Simulation summary

Q: What does r2SCAN+rVV10 give for Mn1 S4 Sc2 (space group Fd3̄m, cubic) (remark: not the ground state)?
A: The largest atomic spin magnetic moment is 4.345 Bohr magnetons.
Experimentally, Mn1 S4 Sc2 (Fd-3m) has an ordered moment of 5.27 μB (cubic spinel, single crystal, for Mn, 1.38 K, single-crystal neutron diffraction refinement).

Q: What does r2SCAN meta-GGA give for a neutral Sr vacancy in SrCaMgPAs (space group Cmc21) (60-atom cell)?
A: The theoretical largest energy gap near the Fermi level is 1.569 eV and the theoretical electronic gap between occupied and empty levels is 0.000 eV.

Task: estimate the HSE06 hybrid DFT result for Ta substituting for Cu (TaCu) in chalcopyrite CuBSe₂ (substituted fraction x = 1/8) (remark: doubtful: it includes the strain energy of another functional's geometry).
Answer: energy of substitution 4.10 eV

Task: estimate the AK13 result for a neutral Te vacancy (site 7 of 10) in MgCdZn8Te10 (space group P1) (40-atom cell).
Answer: theoretical largest energy gap near the Fermi level 2.106 eV and theoretical electronic gap between occupied and empty levels 2.106 eV

Q: What does vdW-DF3-opt1 give for the (112̄0) surface plane of LiNbO3-type MgTiO₃ (space group R3c, rhombohedral) (d_slab = 7.6 Å) (remark: doubtful: it includes the strain energy of another functional's geometry)?
A: The surface energy per unit area is 1.65 J m-2.

Q: What does PET-OMat-S (machine-learned potential) give for the (10-10) surface of NiGe (space group P6/mmm) (5.7 Å film)?
A: The surface energy per unit area is 1.34 J m-2.

Q: What does DFT (PBEsol) give for the (110) surface plane of Co1 Mg2 Sc2 (space group I4/mmm, tetragonal) (d_slab = 8.8 Å)?
A: The vacuum work function is 3.54 eV.

Q: What does GLLB-SC give for the (100) surface plane of Ga1 Se2 Tl1 (space group I4/mcm, tetragonal) (d_slab = 11.9 Å)?
A: The theoretical band gap E_g is 1.78 eV.
In the lab, bulk Ga1 Se2 Tl1 (monoclinic, C2/c) shows a band gap of 1.95 eV (indirect).